First-principles data

Calculations on Cu3Pd3In2SnSb (Pm) (under biaxial strain of +1% in the (001) plane) with PBEsol yield a density of states within about 0.2 eV of the Fermi energy of 0.284 states/eV per atom and a half-trace of the in-plane stress tensor (compression negative) of 1.835 GPa. With HSE12s, we obtain for Ti4Si2CN (P-3m1) a density of states within about 0.2 eV of the Fermi energy of 0.292 states/eV per atom, a VRH shear modulus G of 142.9 GPa, a Young's modulus E in the Hill approximation of 346.2 GPa, a stiffness matrix element C11 of 356.1 GPa, a stiffness matrix element C12 of 100.4 GPa and a stiffness matrix element C13 of 122.0 GPa. With r2SCAN, we obtain for TiZnAl (P63/mmc) (remark: doubtful) a density of states within about 0.2 eV of the Fermi energy of 0.479 states/eV per atom. Calculations on BaCuZn2 (Cmcm) (under biaxial strain of +3% in the (100) plane) with r²SCAN-L (remark: doubtful: the average over energy may be far from the value at the Fermi level itself, and can even change the other way) yield a density of states within about 0.2 eV of the Fermi energy of 0.456 states/eV per atom. Calculations on Ti5Al (Cmmm) (+1.6% biaxial strain parallel to (001), zero out-of-plane strain) with r2SCAN (remark: doubtful: the average over energy may be far from the value at the Fermi level itself, and can even change the other way) yield a density of states within about 0.2 eV of the Fermi energy of 1.211 states/eV per atom. With r²SCAN-L, we obtain for CdNi4Ga3 (R-3m) a density of states within about 0.2 eV of the Fermi energy of 0.433 states/eV per atom. With PBEsol, we obtain for AgZrPd2 (P63/mmc) a density of states within about 0.2 eV of the Fermi energy of 0.490 states/eV per atom, a VRH shear modulus G of 38.18 GPa, a Young's modulus E in the Hill approximation of 105.9 GPa, a stiffness matrix element C11 of 219.7 GPa, a stiffness matrix element C12 of 142.1 GPa and a stiffness matrix element C13 of 111.6 GPa. Calculations on AuInSb (I4mm) with LDA+SOC yield a density of states within about 0.2 eV of the Fermi energy of 0.453 states/eV per atom and a Fermi-surface average of vF of 7.608 10⁵ m/s. Calculations on Cd4SnSTe2Se2 (C2/m) with r2SCAN yield a density of states within about 0.2 eV of the Fermi energy of 0.116 states/eV per atom. Calculations on RuIrNi2Al4 (Pmm2) (+2.25% biaxial strain in the (001) plane, other dimensions held) with TPSS yield a density of states within about 0.2 eV of the Fermi energy of 0.447 states/eV per atom. Calculations on CaTl2Bi2 (P63/mmc) with LDA yield a density of states within about 0.2 eV of the Fermi energy of 0.288 states/eV per atom. With PBEsol, we obtain for FeCoPdMn (I-4m2) a density of states within about 0.2 eV of the Fermi energy of 0.995 states/eV per atom, a Fermi-surface average of vF of 2.321 10⁵ m/s, a spin polarization near the Fermi level of -52.90 % and a maximum atom-resolved spin moment of 3.006 μB. Calculations on TaRh5 (Cmmm) with SCAN+rVV10 yield a density of states within about 0.2 eV of the Fermi energy of 0.707 states/eV per atom. With rMGGAC, we obtain for FeV2InN (P4/mmm) (on the lattice of FeCo2InN) a density of states within about 0.2 eV of the Fermi energy of 0.611 states/eV per atom, a spin polarization near the Fermi level of -35.50 % and a maximum atom-resolved spin moment of 2.246 μB. Calculations on cubic SrNbO3 (under biaxial strain of +1.6% in the (111) plane) with LAK yield a density of states within about 0.2 eV of the Fermi energy of 0.252 states/eV per atom. With optB88-vdW, we obtain for Ti2Cu3 (I4/mmm) (under biaxial strain of -0.5% in the (001) plane) a density of states within about 0.2 eV of the Fermi energy of 0.852 states/eV per atom, a spin polarization near the Fermi level of -8.12 % and a maximum atom-resolved spin moment of 0.305 μB. With PBEsol, we obtain for Sr2HfBiO6 (R3) a density of states within about 0.2 eV of the Fermi energy of 0.286 states/eV per atom. Calculations on FeRh2Al3 (P4/mmm) ([100], [001] shear strain component = +5.4%) with HSE12s yield a density of states within about 0.2 eV of the Fermi energy of 0.145 states/eV per atom. Calculations on HfTiAg (P4/mmm) with WC yield a density of states within about 0.2 eV of the Fermi energy of 0.520 states/eV per atom. With BLYP, we obtain for AlB2-type MnB2 (remark: not the ground state) a density of states within about 0.2 eV of the Fermi energy of 0.432 states/eV per atom, a Fermi-surface average of vF of 3.864 10⁵ m/s, a spin polarization near the Fermi level of 7.06 % and a maximum atom-resolved spin moment of 1.954 μB. Measurements on it find an ordered moment of 2.6 μB (powder, for Mn, neutron diffraction). With LDA, we obtain for AlB2-type TiB2 (P6/mmm) (+3.38% shear strain between [1-100] and [11-20]) a density of states within about 0.2 eV of the Fermi energy of 0.124 states/eV per atom, an energy relative to the unstrained structure of 9.243 meV per atom and a shear stress component of 10.74 GPa. Calculations on Al2Te5 (C2/m) with mTASK yield a density of states within about 0.2 eV of the Fermi energy of 0.400 states/eV per atom. With r2SCAN, we obtain for BaRhSeO6 (P312) a density of states within about 0.2 eV of the Fermi energy of 0.458 states/eV per atom, a spin polarization near the Fermi level of -99.39 % and a maximum atom-resolved spin moment of 0.550 μB. With PBEsol, we obtain for SrCuMnGe2 (I-4m2) (+1% [001] uniaxial strain) a density of states within about 0.2 eV of the Fermi energy of 0.531 states/eV per atom, a spin polarization near the Fermi level of -3.84 %, a maximum atom-resolved spin moment of 3.178 μB, an E_MCA (positive: easy axis, negative: easy plane) of -0.009 meV per atom, a MAE per unit volume (positive for easy-axis anisotropy) of -0.075 MJ/m³ and an element-resolved orbital moment for the most magnetic element of 0.013 μB. Calculations on Ir2Cu3Al3 (P3m1) with revTPSS yield a density of states within about 0.2 eV of the Fermi energy of 0.341 states/eV per atom. With PBEsol, we obtain for Fe3Co2Mn (P-3m1) a density of states within about 0.2 eV of the Fermi energy of 1.014 states/eV per atom, a spin polarization near the Fermi level of 26.73 % and a maximum atom-resolved spin moment of 2.545 μB. With r2SCAN, we obtain for Cu3AsS4 (I-42m) (+2.4% biaxial strain in the (100) plane, other dimensions held) a density of states within about 0.2 eV of the Fermi energy of 0.110 states/eV per atom and a half-trace of the in-plane stress tensor (compression negative) of 3.801 GPa. With PBEsol, we obtain for Ti5Ru3Ga2 (P3m1) a density of states within about 0.2 eV of the Fermi energy of 0.865 states/eV per atom. Calculations on Ba2MnSeO6 (P4/mmm) with r²SCAN+rVV10 (remark: not the ground state) yield a density of states within about 0.2 eV of the Fermi energy of 0.105 states/eV per atom, a spin polarization near the Fermi level of 37.78 % and a maximum atom-resolved spin moment of 3.046 μB. Calculations on W2Co3Ag3 (Amm2) with LDA yield a density of states within about 0.2 eV of the Fermi energy of 0.990 states/eV per atom. Calculations on ordered Sr0.5Ca0.5CdO2 (I4/mmm) with TASK yield a density of states within about 0.2 eV of the Fermi energy of 0.037 states/eV per atom. Calculations on La5Sn4 (C2/m) with HSE06 yield a density of states within about 0.2 eV of the Fermi energy of 0.531 states/eV per atom.